Ge<sub>2</sub>Mg<sub>2</sub>STe<sub>3</sub> [P4/mmm, tetragonal]; SevenNet-0 (machine-learned potential); volume per atom 25.5 A^3/atom
Sb2SO5 [Cm], at 5 GPa; HSE06; volume per atom 13.7 A^3/atom
Pb<sub>4</sub>SnSe<sub>3</sub>Te<sub>2</sub> [I4mm, tetragonal]; PBEsol; volume per atom 30.1 A^3/atom
LaNiO<sub>6</sub>I [P312, trigonal]; HSE06; volume per atom 13.4 A^3/atom
CoNi4 [R-3m], +1.2% uniaxial strain along [0001]; PBEsol; volume per atom 10.4 A^3/atom
C<sub>10</sub>H<sub>4</sub>Br<sub>4</sub>N<sub>2</sub> [Cc, monoclinic], at 2 GPa; rVV10; volume per atom 13.4 A^3/atom; vs observed: C10H4Br4N2 (Cc) at ambient pressure: volume = 15.21 Å³/atom (110 K, diffraction)
Ca<sub>4</sub>Hf<sub>3</sub>O<sub>10</sub> [I4/mmm, tetragonal]; PBEsol; volume per atom 13.6 A^3/atom
Fe<sub>6</sub>InGe [P4/mmm, tetragonal]; HSE06 (remark: doubtful: it relaxed to a cell whose proportions differ from the given one's by over 8%); volume per atom 13.7 A^3/atom
PtIn<sub>4</sub> [Im-3m, cubic]; MS-B86bl; volume per atom 25.1 A^3/atom
Pt4Fe4Ga [I4/mmm]; MACE-MPA-0 (machine-learned potential); volume per atom 14.1 A^3/atom
BaAg2SiO3Se [Cmm2], +2% biaxial strain in the (100) plane; HSE06; volume per atom 18.7 A^3/atom
Mg<sub>5</sub>Pd<sub>4</sub>Fe [P4/mmm, tetragonal]; PBEsol; volume per atom 15.4 A^3/atom
MgMn<sub>2</sub>Rh<sub>3</sub> [P4/mmm, tetragonal]; r2SCAN; volume per atom 14.1 A^3/atom
UNi<sub>4</sub>Al [F-43m, cubic], +1% biaxial strain in the (001) plane; LDA+SOC; volume per atom 12.8 A^3/atom
Sn<sub>9</sub>Si<sub>7</sub> [P3m1, trigonal], at 6 GPa; GFN1-xTB (tight binding); volume per atom 25.6 A^3/atom
MgAu2SnS4 [I-42m]; PBEsol; volume per atom 23.0 A^3/atom
MgAgCl3 [R-3]; HSE06; volume per atom 22.7 A^3/atom
Nb<sub>4</sub>CrMoB<sub>4</sub> [P4/m, tetragonal]; PET-OMat-S (machine-learned potential); volume per atom 12.0 A^3/atom
Ge<sub>2</sub>Sn<sub>2</sub>Se<sub>3</sub>Te [P4mm, tetragonal]; r2SCAN; volume per atom 26.6 A^3/atom
Mg<sub>2</sub>Y<sub>2</sub>O<sub>5</sub> [P6<sub>3</sub>/mmc, hexagonal]; SCAN; volume per atom 14.1 A^3/atom
LiZrPdAl [P42/mmc]; r2SCAN; volume per atom 16.2 A^3/atom
Sr<sub>2</sub>NbO<sub>4</sub> [I4/mmm, tetragonal]; rev-vdW-DF2; volume per atom 14.9 A^3/atom
Ru<sub>3</sub>Rh<sub>2</sub>Co<sub>2</sub> [C2/m, monoclinic]; MACE-MPA-0 (machine-learned potential); volume per atom 13.3 A^3/atom
In<sub>3</sub>GaSb<sub>4</sub> [I-42m, tetragonal], -1% uniaxial strain along [110]; PBEsol; volume per atom 32.9 A^3/atom
GaScAl<sub>2</sub>N<sub>4</sub> [I-4m2, tetragonal]; r2SCAN; volume per atom 9.4 A^3/atom
BaCuCrF<sub>6</sub> [C2, monoclinic]; r2SCAN; volume per atom 15.9 A^3/atom
KPrS2 [R-3m], +1.6% biaxial strain in the (0001) plane; PBEsol; volume per atom 27.2 A^3/atom; vs observed: unstrained KPrS2 (R-3m): volume = 27.77 Å³/atom (302 K, diffraction)
Nb<sub>2</sub>Mo<sub>5</sub> [I4/mmm, tetragonal]; HSE12s; volume per atom 15.9 A^3/atom
TaNb<sub>2</sub>MoC<sub>4</sub> [P-1, triclinic], P-1 order; PET-MAD-S 1.6 (machine-learned potential); volume per atom 11.1 A^3/atom
Cd<sub>2</sub>Nb<sub>2</sub>O<sub>7</sub> [C2/m, monoclinic]; HSE06; volume per atom 15.5 A^3/atom; vs observed: Cd2Nb2O7 (Fd-3m): volume = 12.67 Å³/atom (diffraction)
SrLaCuS3 [Cmcm]; r2SCAN; volume per atom 23.8 A^3/atom
PbSe [P6<sub>3</sub>mc, hexagonal]; LDA; volume per atom 29.3 A^3/atom; vs observed: PbSe (Fm-3m): volume = 28.71 Å³/atom (diffraction)